{"compound": "Sb2O3", "space_group": "Fd-3m", "system": "+1% biaxial strain in the (001) plane", "method": "r2SCAN+D3(BJ)", "remark": "doubtful", "hole mass (harmonic mean over directions) [m_e]": 2.035}
{"compound": "titanium phosphide", "space_group": "P-6m2, hexagonal", "method": "DFT-LDA", "net moment [μB/atom]": 0.20}
{"compound": "ordered W0.75Mo0.25SSe", "space_group": "Pm, monoclinic", "method": "GFN1-xTB (tight binding)", "calculated band gap [eV]": 1.30}
{"compound": "MgO", "space_group": "P63/mmc", "method": "rSCAN", "volume [Å³/atom]": 18.0, "lab value": "MgO (Fm-3m): volume = 9.35 Å³/atom (300 K, diffraction)"}
{"compound": "NbW2C3", "space_group": "P-6m2", "system": "P3m1 order with 33% unlike pairs", "method": "PET-OMat-S (machine-learned potential)", "energy of formation [eV/atom]": -0.05}
{"compound": "TiTaC2", "space_group": "P4/mmm", "method": "GGA-PBE", "density of states within about 0.2 eV of the Fermi level [states/eV per atom]": 0.301, "mean Fermi velocity [10⁵ m/s]": 6.729, "shear modulus (Hill average) [GPa]": 217.3, "Young's modulus (Hill average) [GPa]": 521.9, "elastic constant C11 [GPa]": 568.2, "elastic constant C12 [GPa]": 187.7}
{"compound": "CaZnO2", "space_group": "P3m1", "method": "PET-OMat-S (machine-learned potential)", "volume [Å³/atom]": 12.0}
{"compound": "ordered CoAuIn1.5Al1.5", "space_group": "Pm, monoclinic", "system": "+1.2% biaxial strain in the (001) plane", "method": "DFT-LDA", "volume [Å³/atom]": 17.1}
{"compound": "HfTi2NbO8", "space_group": "Imm2, orthorhombic", "method": "MACE-MPA-0 (machine-learned potential)", "volume [Å³/atom]": 11.7}
{"compound": "TiPt2CoSi4", "space_group": "Pm, monoclinic", "system": "+1.5% uniaxial strain along [010], other dimensions held", "method": "r²SCAN", "density of states within about 0.2 eV of the Fermi level [states/eV per atom]": 0.289}
{"compound": "Nb2AlC MAX phase", "space_group": "P63/mmc", "system": "-3% biaxial strain in the (11-20) plane", "method": "GGA-PBE", "density of states within about 0.2 eV of the Fermi level [states/eV per atom]": 0.384, "energy relative to the unstrained cell [meV/atom]": 28.97, "mean in-plane stress, positive in tension [GPa]": -10.76}
{"compound": "A15 Mo3Ga", "method": "GGA-PBE", "density of states within about 0.2 eV of the Fermi level [states/eV per atom]": 0.450}
{"compound": "cadmium gallate spinel", "method": "HSE06@PBE", "calculated band gap [eV]": 3.27, "lab value": "band gap = 3.5 eV (powder, diffuse reflectance)"}
{"compound": "Cd2HgZn3Te6", "space_group": "P3m1, trigonal", "method": "Stillinger-Weber (force field)", "lowest optical phonon at the zone centre (negative if imaginary) [cm⁻¹]": 23.06}
{"compound": "ordered Zr0.8Ti0.2N", "space_group": "R-3m, rhombohedral", "system": "+1% biaxial strain in the (0001) plane, other dimensions held", "method": "RPBE", "density of states within about 0.2 eV of the Fermi level [states/eV per atom]": 0.353}
{"compound": "ordered Zr0.5Hf0.5O2", "space_group": "P4/mmm, tetragonal", "system": "on the lattice of ZrTiO4", "method": "HSEsol", "calculated band gap [eV]": 5.03}